β-BaHfP2O8 ((0001) plane strained biaxially by -0.75%) was studied in PBEsol, where its static permittivity equals 15.
In4Al2NP5 [Pm] was studied in GFN1-xTB (tight binding), where its shear modulus (Hill average) equals 26.91 GPa, its Young's modulus (Hill average) equals 71.40 GPa, its Poisson's ratio (Hill average) equals 0.326, its Vickers hardness (empirical estimate) equals 4.064 GPa, its longitudinal speed of sound in a polycrystal equals 5.049 km/s and its transverse speed of sound in a polycrystal equals 2.563 km/s.
AlBN2 [Pmc21] (-2.4% biaxial strain in the (100) plane) was studied in r2SCAN, where its energy relative to the unstrained cell equals 20.96 meV/atom and its mean in-plane stress, positive in tension equals -17.34 GPa.
Within r2SCAN+SOC, Cs2HgSiSe4 [I-42m] is found to have a hole mass (harmonic mean over directions) of 0.790 m_e.
Within GFN1-xTB (tight binding), B4P2AsSb [Amm2] is found to have a volume of 13 Å³/atom.
RbHg2InSe4 [I222] was studied in r2SCAN, where its mean electron mass equals 0.28 m_e.
TaVSi2As2 [P4mm] was studied in r2SCAN (remark: doubtful), where its phonon-limited resistivity at 300 K equals 49 μΩ cm.
Within PET-OMAD-S (machine-learned potential), GaAl2PN2 [P3m1] is found to have an elastic constant C44 of 64.45 GPa, a Poisson's ratio (Hill average) of 0.293, a Vickers hardness (empirical estimate) of 10.04 GPa, a longitudinal speed of sound in a polycrystal of 7.734 km/s, a transverse speed of sound in a polycrystal of 4.184 km/s and an elastic Debye temperature of 586.5 K.
Within PBEsol, NaAuPbSe2 [P2/c] is found to have a transverse speed of sound in a polycrystal of 1.266 km/s and an elastic Debye temperature of 141.2 K.
Within rev-vdW-DF2, AlSbSiS [P3m1] is found to have an elastic constant C33 of 24.68 GPa, an elastic constant C44 of 6.99 GPa and a Poisson's ratio (Hill average) of 0.255.
Within MACE-MPA-0 (machine-learned potential), MgInAlO4 [R3m] (remark: without LO-TO splitting) is found to have a top optical phonon of 670 cm-1.
Within r2SCAN, Pd2Tl3 [P-3m1] is found to have a lattice constant a of 4.766 Å, a lattice constant c of 5.651 Å, a density of 12.34 g/cm³, a mean distance to the nearest neighbour of 2.820 Å, a shortest distance from Pd to its first shell of neighbours of 2.811 Å and a longest distance from Pd to its first shell of neighbours of 3.159 Å.
BaSrAlTaO6 [F-43m] was studied in PET-OMat-S (machine-learned potential), where its bulk modulus equals 164 GPa.
ordered Ga0.4Sc0.6N [R3m] was studied in SCAN0, where its theoretical band gap equals 4.3 eV.
AuGaSe2 [P42/m] ((110) plane strained biaxially by +2%) was studied in PET-OMat-S (machine-learned potential), where its lowest optical phonon at the zone centre (negative if imaginary) equals 40.34 cm⁻¹.
Within r2SCAN+rVV10, TaCr2N [Cmmm] is found to have a density of states within about 0.2 eV of the Fermi level of 0.666 states/eV per atom and a mean Fermi velocity of 3.331 10⁵ m/s.
Within PET-MAD-S 1.6 (machine-learned potential), YGaF6 [R-3] (remark: without LO-TO splitting) is found to have a top optical phonon of 605 cm-1.
Within PBEsol, Ga3Al4As7 [I-4m2] is found to have a transverse speed of sound in a polycrystal of 3.058 km/s and an elastic Debye temperature of 357.0 K.
PtRh4Ti5 [P4/mmm] was studied in PET-OMat-S (machine-learned potential) (remark: without LO-TO splitting), where its top optical phonon equals 266 cm-1.
Within PBEsol, NaBrF2 [P63/mmc] (at 4 gigapascals) is found to have a lowest optical phonon at the zone centre (negative if imaginary) of -58.68 cm⁻¹.
Within PBEsol, In2GaAlSb4 [R3m] is found to have an elastic constant C44 of 21.59 GPa, a Poisson's ratio (Hill average) of 0.284, a Vickers hardness (empirical estimate) of 3.564 GPa, a longitudinal speed of sound in a polycrystal of 3.832 km/s, a transverse speed of sound in a polycrystal of 2.105 km/s and an elastic Debye temperature of 220.7 K.
Within SevenNet-l3i5 (machine-learned potential), hexagonal InGaO3 [P63/mmc] (at 3 gigapascals) is found to have a volume of 12 Å³/atom. Measurements on InGaO3 (P63/mmc) at ambient pressure find a volume of 11.42 Å³/atom (diffraction).
YNiAs [P-6m2] was studied in PBEsol, where its resistivity times mean free path, ρλ (in the basal plane) equals 17.44 10⁻¹⁶ Ω m² and its resistivity times mean free path, ρλ (along c) equals 13.41 10⁻¹⁶ Ω m².
Within PBEsol0, HfPb3O8 [Immm] is found to have a volume of 13 Å³/atom.
Within r2SCAN, W4Nb3Mo [Cm] is found to have a density of states within about 0.2 eV of the Fermi level of 0.465 states/eV per atom.
Within N12, SiN2 [Pa-3] (+2% uniaxial strain along [111]) is found to have an energy relative to the unstrained cell of 7.371 meV/atom and a uniaxial stress, positive in tension of 16.99 GPa.
ordered HfAuIn0.25Ga0.75 [P-43m] (at 4 gigapascals) was studied in HSE06, where its theoretical smallest direct gap equals 0.776 eV.
Within PBEsol, ordered Cd0.75Zn0.25S [R3m] is found to have an energy of formation of -0.7 eV/atom.
BaMgC2O6 [R-3] was studied in HSE06, where its mean electron mass equals 0.93 m_e.
Within rev-vdW-DF2, ordered In0.2Al0.8As0.8Sb0.2 [R3m] is found to have a mean electron mass of 0.07 m_e.
NiPt5Fe2 [I4/mmm] (-3.6% biaxial strain in the (001) plane) was studied in HISS, where its density of states within about 0.2 eV of the Fermi level equals 0.300 states/eV per atom, its spin polarisation near the Fermi level equals 9.83 %, its largest spin moment on one atom equals 3.583 μB, its energy relative to the unstrained cell equals 34.84 meV/atom and its mean in-plane stress, positive in tension equals -11.78 GPa.
Within TASK, Ti2ZnGe3 [Amm2] ((100)-plane biaxial strain: +2%, cell clamped out of plane) is found to have a theoretical band gap of 0.0 eV.